First-principles data

When Cs4PbCl6 (R-3c, rhombohedral) (-2.4% biaxial strain in (11-20), no Poisson relaxation) is calculated with PBE, the calculated direct gap Eg,dir is 4.163 eV. Experimentally, unstrained Cs4PbCl6 (R-3c) has an optical gap of 4.37 eV (optical absorption).

We ran GW (G0W0@PBE) on BaPbTi2O6 (P4mm, tetragonal) and found that its calculated direct gap Eg,dir is 3.481 eV.

We ran BLYP on a sheet of Zr2S2SeTe (+6% biaxial strain in its plane) and found that its calculated direct gap Eg,dir is 0.721 eV.

When InGaAsSb (P3m1) (on the lattice of InAlAsSb) is calculated with B3LYP, the calculated direct gap Eg,dir is 0.532 eV.

When rocksalt lead telluride (Fm-3m, cubic) is calculated with HSE06, the calculated direct gap Eg,dir is 1.086 eV. When it is measured, the smallest direct gap is 0.32 eV (rocksalt, 300 K).

We ran GW (G0W0@LDA) on 2H-SiC (P63mc) (-1.5% biaxial strain in the (0001) plane) and found that its calculated direct gap Eg,dir is 5.230 eV. Experiment gives unstrained SiC (cubic, F-43m) a smallest direct gap of 6.0 eV (300 K).

We ran HSE06 on a sheet of Bi2Sb2SeS3Te2 and found that its calculated direct gap Eg,dir is 1.718 eV.

When a sheet of WTeS is calculated with HSE06, the calculated direct gap Eg,dir is 1.989 eV.

When BaCaHf2O6 (I4mm, tetragonal) is calculated with PBE, the calculated direct gap Eg,dir is 3.683 eV.

We ran HSEsol on Ge7Si (Cm, monoclinic) (remark: doubtful: the step to a band edge, which was taken from another method's bands, may not hold here) and found that its calculated direct gap Eg,dir is 0.841 eV.

When BaCaTi2O6 (P4/mmm, tetragonal) (cell parameters taken from BaSrTi2O6) is calculated with PBEsol, the calculated direct gap Eg,dir is 2.021 eV.

We ran PBEsol+D3 on BaFBr (P4/nmm) (on the lattice of BaFCl) and found that its calculated direct gap Eg,dir is 4.862 eV. Experimentally, unstrained BaFBr (P4/nmm) has an optical gap of 7.6 eV (excitation spectrum threshold).

We ran PBE on Ga2AlN3 (P3m1, trigonal) ((11-20) biaxial strain, ε = +1%) and found that its calculated direct gap Eg,dir is 2.260 eV. In the lab, Ga2AlN3 (alloy, P63mc) shows a band gap of 4.09 eV (film, photoluminescence peak).

We ran r2SCAN on M-yttrium tantalate (C2/c, monoclinic) and found that its calculated direct gap Eg,dir is 4.747 eV. Measurements on it find a band gap of 5.0 eV (transmittance).

We ran HSE06 on Rb2SbNbO6 (Fm-3m, cubic) and found that its calculated direct gap Eg,dir is 3.532 eV.

When Al2SbAs (P3m1) is calculated with HSE06, the calculated direct gap Eg,dir is 0.973 eV.